rev-vdW-DF2 run on V2CrS4Se2 (#156), +1.5% biaxial strain in the (0001) plane finished: volume = 18 Å³ per atom
vdW-DF-C09 run on tetragonal BaTiO3 (P4mm) finished: volume = 13 Å³ per atom [experiment: volume 12.81 Å³/atom (298 K, diffraction)]
r2SCAN run on Y3VO6 (R3) finished: volume = 13 Å³ per atom
LDA run on LiCN (#59) finished: volume = 11 Å³ per atom [experiment: LiCN (Pnma): volume 17.69 Å³/atom (diffraction)]
PBEsol run on Mg3Cd2ZnTe6 (#115), +1.5% uniaxial strain along [001] finished: volume = 33 Å³ per atom
r2SCAN run on Pd6Cu (#148) finished: volume = 14 Å³ per atom
LDA run on FePdS2 (#187), at 8 GPa finished: volume = 13 Å³ per atom
HSE06 run on BaPdSb2 (#63) finished: volume = 28 Å³ per atom
rVV10 run on ordered Mo0.75W0.25S2 (#44) finished: volume = 19 Å³ per atom
PBEsol run on FrKNaP (#164) finished: volume = 37 Å³ per atom
PET-OMat-S (machine-learned potential) run on SrCaAu4Sn4 (#99) finished: volume = 26 Å³ per atom
r2SCAN run on Zr3Ta3In2 (I4mm) finished: volume = 21 Å³ per atom
MACE-MPA-0 (machine-learned potential) run on VMo5Si2 (#115) finished: volume = 15 Å³ per atom
MACE-MPA-0 (machine-learned potential) run on BaNd2O4 (#63) finished: volume = 18 Å³ per atom
rev-vdW-DF2 run on HfSe2 (#166) finished: volume = 26 Å³ per atom
PBEsol run on NiMo2Si2 (#12) finished: volume = 13 Å³ per atom
r2SCAN run on CaAgAs (#189) finished: volume = 21 Å³ per atom [experiment: volume 21.32 Å³/atom (diffraction)]
PBEsol run on Ir2SnPb7 (Cm), +0.5% biaxial strain in the (001) plane finished: volume = 26 Å³ per atom
SevenNet-l3i5 (machine-learned potential) run on IrNi6Cu5 (#71) finished: volume = 12 Å³ per atom
MACE-MPA-0 (machine-learned potential) run on YFeIn (#12), at 2 GPa finished: volume = 21 Å³ per atom
HSE06 run on Pd9AgBi2 (#123), at 8 GPa finished: volume = 16 Å³ per atom
PET-OMat-S (machine-learned potential) run on LuCrO4 (#15) finished: volume = 11 Å³ per atom [experiment: LuCrO4 (I41/amd): volume 12.71 Å³/atom (diffraction)]
PET-MAD-S 1.6 (machine-learned potential) run on Mg4SeSTe2 (#40) finished: volume = 29 Å³ per atom
LDA run on 2H-NbSe2, -1% uniaxial strain along [11-20] finished: volume = 21 Å³ per atom [experiment: unstrained NbSe2 (P63/mmc): volume 21.44 Å³/atom (diffraction)]
SevenNet-l3i5 (machine-learned potential) run on BaTiAs2 (#194) finished: volume = 26 Å³ per atom
MACE-MPA-0 (machine-learned potential) run on Sn3SiO (#63) (remark: doubtful: it relaxed to a cell whose proportions differ from the given one's by over 8%) finished: volume = 21 Å³ per atom
PBEsol run on Cd6BeS3Te4 (#160), at 4 GPa finished: volume = 26 Å³ per atom
rVV10 run on PtMoSe4 (#12) finished: volume = 22 Å³ per atom
rVV10 run on CSe2 (#136) finished: volume = 29 Å³ per atom
HSE06+D3 run on Cu2TeI6 (#148) finished: volume = 37 Å³ per atom
SevenNet-l3i5 (machine-learned potential) run on EuCo4P3 (#123), +1% biaxial strain in the (001) plane finished: volume = 14 Å³ per atom
r2SCAN run on SrCu3Ge4O12 (#204), -1% biaxial strain in the (001) plane finished: volume = 9 Å³ per atom